{"compound": "tetragonal CuBa2Tl2O6", "space_group": "I4/mmm", "system": "(100)-plane biaxial strain: +0.75%", "expt.": "unstrained CuBa2Tl2O6 (Cmce): volume = 15.87 Å³/atom (diffraction)", "method": "DFT-PBE", "cell volume per atom [Å³/atom]": 17}
{"compound": "Zn2Sn3O8", "space_group": "C2/m", "system": "at 1.5 GPa", "method": "PBE0@PBE", "calculated E_g (direct) [eV]": 4.016}
{"compound": "GaBO2S", "space_group": "Ima2", "method": "HSE06@PBE", "calculated energy band gap [eV]": 2.7}
{"compound": "monoclinic Ga4AsN3", "space_group": "Cm", "method": "DFT-r2SCAN", "density ρ [g/cm3]": 5.903, "mean distance to the closest neighbouring atom [Å]": 2.027, "cell parameter a [Å]": 12.59, "b-axis lattice constant [Å]": 3.382, "unit cell dimension c [Å]": 5.891, "β (conventional cell) [°]": 117.4}
{"compound": "TlI-type AgCl", "expt.": "AgCl (Fm-3m): band gap = 3.33 eV (approximate)", "method": "DFT (LDA)", "calculated energy band gap [eV]": 0.2}
{"compound": "tetragonal In2SbAs", "space_group": "I-42m", "method": "PBE0", "remark": "doubtful: it includes the strain energy of another functional's geometry", "total energy with respect to the P-4m2 configuration with 33% unlike-atom pairs [meV/atom]": -2.227}
{"compound": "cubic Au", "space_group": "Fm-3m", "system": "2 GPa", "expt.": "Au (fc cubic, Fm-3m) at ambient pressure: density = 19.3 g/cm³ (293 K); Au (fcc, Fm-3m) at ambient pressure: a = 4.079 Å (298 K, X-ray diffraction)", "method": "DFT-PBEsol", "cell parameter a [Å]": 4.066, "density ρ [g/cm3]": 19.47, "mean distance to the closest neighbouring atom [Å]": 2.875, "min. Au–1NN distance [Å]": 2.875, "longest center-to-vertex distance in the Au coordination polyhedron [Å]": 2.875, "volumetric strain [%]": -1.105}
{"compound": "CdZn4SSe4", "space_group": "R3m", "system": "-1.5% uniaxial strain along [0001]", "method": "Stillinger-Weber (force field)", "cell volume per atom [Å³/atom]": 23}
{"compound": "RuB2", "space_group": "Pmmn", "system": "+2.4% biaxial strain in the (001) plane, other dimensions held", "method": "DFT-r2SCAN", "mean distance to the closest neighbouring atom [Å]": 1.976, "min. Ru–1NN distance [Å]": 2.164, "longest center-to-vertex distance in the Ru coordination polyhedron [Å]": 2.291}
{"compound": "orthorhombic CdCO", "space_group": "I212121", "system": "+3% biaxial strain parallel to (001), zero out-of-plane strain", "method": "DFT-PBE", "ΔE vs. the undeformed cell [meV/atom]": 5.255, "avg. in-plane stress (+ = tension) [GPa]": 1.518}
{"compound": "monoclinic NbWCN", "space_group": "Pm", "method": "PET-OMat-S (machine-learned potential)", "cell volume per atom [Å³/atom]": 12}
{"compound": "tetragonal GaInN2", "space_group": "P-4m2", "system": "+3% [001] uniaxial strain", "expt.": "In0.5Ga0.5N (alloy, wurtzite, P63mc): band gap = 1.75 eV (film, 295 K, optical absorption)", "method": "GW (G0W0 from PBE)", "calculated E_g (direct) [eV]": 0.782}
{"compound": "orthorhombic PdPtGeSi", "space_group": "Pmc21", "method": "DFT-PBE", "DOS near E_F (about ±0.2 eV) [states/eV per atom]": 0.283}
{"compound": "zinc-blende AlP", "space_group": "F-43m", "expt.": "zone-centre TO phonon = 54.6 meV, or 440 cm⁻¹ (300 K)", "method": "PBE+D3(BJ)", "remark": "without LO-TO splitting", "highest phonon wavenumber at q = 0 (without LO–TO splitting) [cm⁻¹]": 443}
{"compound": "tetragonal TiHfC2", "space_group": "P4/mmm", "method": "PET-OMAD-S (machine-learned potential)", "E_form [eV atom⁻¹]": -0.9}
{"compound": "trigonal Sn2TiS2Se4", "space_group": "P3m1", "method": "DFT-HSE06", "calculated E_g (direct) [eV]": 0.934}
{"compound": "monoclinic AlB3As4", "space_group": "C2/m", "method": "PET-OMAD-S (machine-learned potential)", "remark": "doubtful: it includes the strain energy of another functional's geometry", "E_form [eV atom⁻¹]": 0.2}
{"compound": "monoclinic Ti3Zr2N5", "space_group": "C2/m", "system": "1.5 GPa", "method": "DFT-r2SCAN", "DOS near E_F (about ±0.2 eV) [states/eV per atom]": 0.401}
{"compound": "hexagonal BN", "space_group": "P-6m2", "system": "(0001)-plane biaxial strain: +1.5%", "method": "vdW-DF", "ΔE vs. the undeformed cell [meV/atom]": 12.75, "avg. in-plane stress (+ = tension) [GPa]": 13.78}
{"compound": "cubic PbBaO3", "method": "DFT-r2SCAN", "remark": "doubtful", "DOS near E_F (about ±0.2 eV) [states/eV per atom]": 0.084}
{"compound": "AuBr", "space_group": "P42/ncm", "method": "PBE+D4", "calculated E_g (direct) [eV]": 1.482}
{"compound": "NaYGe2O6", "space_group": "P4/mmm", "method": "DFT-PBEsol", "average electron effective mass [m_0]": 0.21}
{"compound": "hexagonal TaMoS2Se2", "space_group": "P-6m2", "method": "DFT-PBE", "DOS near E_F (about ±0.2 eV) [states/eV per atom]": 0.447}
{"compound": "trigonal Al2LuYO6", "space_group": "P-3m1", "system": "-3.6% biaxial strain parallel to (0001), zero out-of-plane strain", "method": "DFT-PBEsol", "avg. in-plane stress (+ = tension) [GPa]": -17.82}